| Formula | Space group | System | Method | Remark | Result | observed |
|---|---|---|---|---|---|---|
| YNi4InAl2 | R-3m | - | MACE-MPA-0 (machine-learned potential) | - | elastic constant C44 31.97 GPa; Poisson's ratio (Hill average) 0.308; longitudinal speed of sound in a polycrystal 4.542 km/s; transverse speed of sound in a polycrystal 2.391 km/s; elastic Debye temperature 316.3 K | - |
| PdPtFe6 | P-6m2 | - | MACE-MPA-0 (machine-learned potential) | - | elastic constant C44 30.69 GPa; Poisson's ratio (Hill average) 0.390; longitudinal speed of sound in a polycrystal 4.309 km/s; transverse speed of sound in a polycrystal 1.831 km/s; elastic Debye temperature 261.4 K | - |
| Ba$_{3}$PtPd$_{8}$ | R$\bar{3}$m | - | PET-OMAD-S (machine-learned potential) | - | elastic constant C44 37.92 GPa; Poisson's ratio (Hill average) 0.343; longitudinal speed of sound in a polycrystal 3.765 km/s; transverse speed of sound in a polycrystal 1.839 km/s; elastic Debye temperature 227.5 K | - |
| IrRh$_{6}$Cd | P4/mmm | constrained to the IrRh$_{6}$Zn lattice | r²SCAN | - | elastic constant C44 177.3 GPa; Poisson's ratio (Hill average) 0.292; longitudinal speed of sound in a polycrystal 6.071 km/s; transverse speed of sound in a polycrystal 3.291 km/s; elastic Debye temperature 456.4 K | - |
| ScTiHfN | P$\bar{3}$m1 | - | PET-MAD-S 1.6 (machine-learned potential) | - | elastic constant C44 50.11 GPa; Poisson's ratio (Hill average) 0.262; longitudinal speed of sound in a polycrystal 5.415 km/s; transverse speed of sound in a polycrystal 3.073 km/s; elastic Debye temperature 403.6 K | - |
| Ag$_{2}$CaGe | Fm$\bar{3}$m | - | vdW-DF-C09 | - | elastic constant C44 37.24 GPa; Poisson's ratio (Hill average) 0.422 | - |
| Zr2PdAg3Al2 | P3m1 | - | MACE-MPA-0 (machine-learned potential) | - | elastic constant C44 45.80 GPa; Poisson's ratio (Hill average) 0.315; longitudinal speed of sound in a polycrystal 4.881 km/s; transverse speed of sound in a polycrystal 2.536 km/s; elastic Debye temperature 318.8 K | - |
| SrMgCu4Sn2 | R-3m | - | SevenNet-l3i5 (machine-learned potential) | - | elastic constant C44 14.64 GPa; Poisson's ratio (Hill average) 0.409; longitudinal speed of sound in a polycrystal 3.533 km/s; transverse speed of sound in a polycrystal 1.389 km/s; elastic Debye temperature 175.2 K | - |
| CsMg$_{4}$PAs$_{2}$ | P4/mmm | - | MACE-MPA-0 (machine-learned potential) | - | elastic constant C44 7.35 GPa; Poisson's ratio (Hill average) 0.228; longitudinal speed of sound in a polycrystal 3.533 km/s; transverse speed of sound in a polycrystal 2.098 km/s; elastic Debye temperature 230.8 K | - |
| KTlBiH | P3m1 | constrained to the KInBiH lattice | GGA-PBEsol | - | elastic constant C44 10.94 GPa; Poisson's ratio (Hill average) 0.280; longitudinal speed of sound in a polycrystal 2.262 km/s; transverse speed of sound in a polycrystal 1.250 km/s; elastic Debye temperature 136.2 K | - |
| delta-Gd$_{6}$UO$_{12}$ | - | - | GGA-PBEsol | - | elastic constant C44 61.82 GPa; largest spin moment on one atom 6.764 μB; Poisson's ratio (Hill average) 0.316; longitudinal speed of sound in a polycrystal 5.153 km/s; transverse speed of sound in a polycrystal 2.672 km/s; elastic Debye temperature 366.3 K | - |
| wurtzite HgSe | P63mc | - | Stillinger-Weber (force field) | - | elastic constant C44 17.02 GPa; Poisson's ratio (Hill average) 0.337; longitudinal speed of sound in a polycrystal 3.050 km/s; transverse speed of sound in a polycrystal 1.511 km/s; elastic Debye temperature 166.0 K | HgSe (F-43m): Poisson's ratio = 0.361 (isotropic average of measured elastic constants), Debye temperature = 151 K (from elastic constants, 10 MHz pulse-echo elastic constants) |
| In5AlP5Sb | P3m1 | - | GGA-PBEsol | - | elastic constant C44 25.43 GPa; Poisson's ratio (Hill average) 0.301; Vickers hardness (empirical estimate) 4.372 GPa; longitudinal speed of sound in a polycrystal 4.656 km/s; transverse speed of sound in a polycrystal 2.486 km/s; elastic Debye temperature 279.3 K | - |
| HfTa$_{2}$VC$_{3}$ | R3m | - | PET-OMat-S (machine-learned potential) | - | elastic constant C44 89.96 GPa; Poisson's ratio (Hill average) 0.276; longitudinal speed of sound in a polycrystal 5.681 km/s; transverse speed of sound in a polycrystal 3.158 km/s; elastic Debye temperature 454.3 K | - |
| CuTa4W5 | P4/mmm | - | EAM (force field) | - | elastic constant C44 116.3 GPa; Poisson's ratio (Hill average) 0.315; longitudinal speed of sound in a polycrystal 4.627 km/s; transverse speed of sound in a polycrystal 2.405 km/s; elastic Debye temperature 316.0 K | - |
| CrPtAl | P6$_{3}$/mmc | - | MACE-MPA-0 (machine-learned potential) | not the ground state | elastic constant C44 41.57 GPa; Poisson's ratio (Hill average) 0.317; longitudinal speed of sound in a polycrystal 4.662 km/s; transverse speed of sound in a polycrystal 2.414 km/s; elastic Debye temperature 326.3 K | - |
| ZrPd$_{8}$ | I4/mmm | - | EAM (force field) | - | elastic constant C44 53.51 GPa; Poisson's ratio (Hill average) 0.395; longitudinal speed of sound in a polycrystal 4.236 km/s; transverse speed of sound in a polycrystal 1.767 km/s; elastic Debye temperature 237.6 K | - |
| MnCo$_{2}$PtNi$_{4}$ | P4/mmm | - | SevenNet-0 (machine-learned potential) | - | elastic constant C44 88.25 GPa; Poisson's ratio (Hill average) 0.366; longitudinal speed of sound in a polycrystal 5.293 km/s; transverse speed of sound in a polycrystal 2.436 km/s; elastic Debye temperature 359.1 K | - |
| HfNb$_{2}$N | P4/nmm | - | r²SCAN | - | elastic constant C44 45.31 GPa; Poisson's ratio (Hill average) 0.368; longitudinal speed of sound in a polycrystal 5.228 km/s; transverse speed of sound in a polycrystal 2.390 km/s; elastic Debye temperature 324.5 K | - |
| ScPt$_{2}$Hg | P4/mmm | - | GGA-PBEsol | doubtful: differences from other cells or methods may come from unequal k-meshes, smearings or other settings | elastic constant C44 43.59 GPa | - |
| Be4FeSi | F-43m | - | BEEF-vdW | - | elastic constant C44 136.1 GPa; Poisson's ratio (Hill average) 0.164; longitudinal speed of sound in a polycrystal 9.746 km/s; transverse speed of sound in a polycrystal 6.178 km/s; elastic Debye temperature 996.9 K | - |
| ZnCu2GeSe4 | I-4 | - | PET-OMat-S (machine-learned potential) | - | elastic constant C44 38.02 GPa; Poisson's ratio (Hill average) 0.301; longitudinal speed of sound in a polycrystal 4.279 km/s; transverse speed of sound in a polycrystal 2.282 km/s; elastic Debye temperature 268.7 K | ZnCu2GeSe4 (I-42m): Debye temperature = 260 K (polycrystal, from elastic constants, from ultrasonic pulse-echo speeds of sound) |
| TiCu$_{2}$Al | Fm$\bar{3}$m | - | SOGGA | - | elastic constant C44 114.8 GPa; Poisson's ratio (Hill average) 0.306; longitudinal speed of sound in a polycrystal 6.158 km/s; transverse speed of sound in a polycrystal 3.256 km/s; elastic Debye temperature 459.1 K | - |
| IrCoNi$_{4}$Al$_{6}$ | I4mm | - | PET-OMat-S (machine-learned potential) | - | elastic constant C44 120.7 GPa; Poisson's ratio (Hill average) 0.326; longitudinal speed of sound in a polycrystal 5.946 km/s; transverse speed of sound in a polycrystal 3.020 km/s; elastic Debye temperature 436.3 K | - |
| MgHg$_{2}$S$_{2}$Se | I4mm | - | PET-OMAD-S (machine-learned potential) | - | elastic constant C44 24.04 GPa; Poisson's ratio (Hill average) 0.315; longitudinal speed of sound in a polycrystal 3.686 km/s; transverse speed of sound in a polycrystal 1.917 km/s; elastic Debye temperature 233.3 K | - |
| Al$_{6}$SbAs$_{5}$ | R3 | - | GFN1-xTB (tight binding) | - | elastic constant C44 20.51 GPa; Poisson's ratio (Hill average) 0.332; Vickers hardness (empirical estimate) 3.775 GPa; longitudinal speed of sound in a polycrystal 4.925 km/s; transverse speed of sound in a polycrystal 2.469 km/s; elastic Debye temperature 293.3 K | - |
| NbNi$_{8}$ | I4/mmm | - | SevenNet-0 (machine-learned potential) | - | elastic constant C44 96.24 GPa; Poisson's ratio (Hill average) 0.342; longitudinal speed of sound in a polycrystal 5.801 km/s; transverse speed of sound in a polycrystal 2.844 km/s; elastic Debye temperature 422.3 K | - |
| ordered In$_{0.5}$Al$_{0.5}$Sb$_{0.25}$As$_{0.75}$ | P3m1 | - | MACE-MPA-0 (machine-learned potential) | - | elastic constant C44 22.19 GPa; Poisson's ratio (Hill average) 0.303; Vickers hardness (empirical estimate) 3.751 GPa; longitudinal speed of sound in a polycrystal 4.341 km/s; transverse speed of sound in a polycrystal 2.309 km/s; elastic Debye temperature 252.7 K | - |
| Nb$_{6}$V | R$\bar{3}$ | - | PET-OMAD-S (machine-learned potential) | - | elastic constant C44 30.93 GPa; Poisson's ratio (Hill average) 0.433; longitudinal speed of sound in a polycrystal 4.548 km/s; transverse speed of sound in a polycrystal 1.565 km/s; elastic Debye temperature 206.3 K | - |
| Zr$_{5}$GaGe$_{2}$ | I4/mcm | - | PET-OMat-S (machine-learned potential) | - | elastic constant C44 20.45 GPa; Poisson's ratio (Hill average) 0.322; longitudinal speed of sound in a polycrystal 4.969 km/s; transverse speed of sound in a polycrystal 2.545 km/s; elastic Debye temperature 313.6 K | - |
| NaIrS$_{2}$ | P$\bar{3}$m1 | - | MACE-MPA-0+D3(BJ) (machine-learned potential) | - | elastic constant C44 16.74 GPa; Poisson's ratio (Hill average) 0.280; longitudinal speed of sound in a polycrystal 3.946 km/s; transverse speed of sound in a polycrystal 2.182 km/s; elastic Debye temperature 278.4 K | - |
| YRu2NiGa4 | R-3m | - | SevenNet-l3i5 (machine-learned potential) | - | elastic constant C44 40.82 GPa; Poisson's ratio (Hill average) 0.360; longitudinal speed of sound in a polycrystal 4.508 km/s; transverse speed of sound in a polycrystal 2.106 km/s; elastic Debye temperature 280.3 K | - |